Computed values

We ran AM05 on magnesium germanium nitride (MgGeN₂) (No. 160) (uniaxial [0001] strain of +0.5%) (remark: doubtful: the gap is so narrow that the bands may be crossed or inverted) and found that its calculated band gap is 0.06 eV. Experimentally, MgGeN2 (Pna21) has a band gap of 4.28 eV (film, optical transmittance). We ran DD-RSH-CAM on lanthanum oxyselenide (La₂O₂Se) (No. 139) (-0.5% isotropic strain within the (001) plane) and found that its calculated band gap is 3.85 eV. When Mo₂STe₃ (No. 164) (-1% isotropic strain within the (0001) plane) is calculated with BEEF-vdW (remark: doubtful: so small a gap may close between the k-points), the calculated band gap is 0.07 eV. When TlCu₂InCl₆ (thallium copper indium chloride) (No. 148) (P = 4 GPa) is calculated with evGW0@r2SCAN, the calculated band gap is 3.64 eV.